InGaPAs (P3m1), -1.6% biaxial strain in the (10-10) plane
functional: r²SCANh
calculated band gap: 0.9 eV

silver aluminum disulfide (AgAlS2) (R-3m), uniaxially strained by -2.4% along [1-100]
functional: PBEsol
total energy per atom referenced to zero strain: 3.140 meV per atom
uniaxial stress (tension positive): -2.095 GPa

ordered TaSi0.5Ge1.5 (C2)
functional: HSE06
electronic DOS in a window of about ±0.2 eV centered on the Fermi energy: 0.207 states/eV per atom

AlRuMnW (F-43m)
functional: HSE06
remark: without LO-TO splitting
highest-frequency Γ mode without LO–TO splitting: 341 cm-1

Zn5Cd2O7 (R3m)
functional: r²SCAN-L
remark: doubtful: the gap is so narrow that the bands may be crossed or inverted
calculated smallest valence-to-conduction band gap at the same k-point: 0.078 eV

ordered GaP0.8Sb0.2 (I-4), lattice parameters set to In5P4Sb values
functional: HSE06
calculated band gap: 0.3 eV

rhombohedral barium titanium oxide (R3m)
functional: PBEsol+U
remark: doubtful
calculated smallest valence-to-conduction band gap at the same k-point: 2.212 eV
experimental value: BaTiO3 (P4mm): smallest direct gap = 3.05 eV (298 K, optical absorption)

PbSi4C5 (P3m1)
functional: HSE06
calculated band gap: 0.8 eV

CaSiAs2 (I-42d)
functional: PET-OMAD-S (machine-learned potential)
remark: doubtful: the cell is unstable against strain in DFT
elastic stiffness c11: 118.4 GPa
elastic stiffness c12: 51.39 GPa
elastic stiffness c13: 35.02 GPa
elastic stiffness c33: 37.64 GPa
elastic stiffness c44: 11.36 GPa

chromium disilicide (CrSi2) (P4/mmm)
functional: HSE06
remark: not the ground state
elastic stiffness c13: 88.68 GPa
elastic stiffness c33: 352.3 GPa
elastic stiffness c44: 133.1 GPa
maximum site-projected spin moment: 2.091 Bohr magnetons
polycrystalline Poisson's ratio ν (Hill average): 0.212
longitudinal sound velocity v_l (polycrystalline): 8.222 km/s
experimental value: CrSi2 (P6222): Poisson's ratio = 0.16 (single crystal)

Pt3Cd (Pm-3m)
functional: r2SCAN
intrinsic resistivity at 300 K: 13 μΩ-cm

In6PAs4Sb (P3m1)
functional: r2SCAN
average volume per atom: 29 A^3/atom

SnSi5C6 (P3m1), under biaxial strain of -2.4% in the (0001) plane
functional: r2SCAN
total energy per atom referenced to zero strain: 23.33 meV per atom
mean in-plane stress σ_∥ (positive = tensile): -14.40 GPa

chalcopyrite AgAlSe2 (I-42d)
functional: r2SCAN
static ε_r: 8

ZrLi2K2Te4 (C222)
functional: r2SCAN
static ε_r: 11

ordered Sc0.5Ga0.5BN2 (Cmmm)
functional: r2SCAN
electronic DOS in a window of about ±0.2 eV centered on the Fermi energy: 0.159 states/eV per atom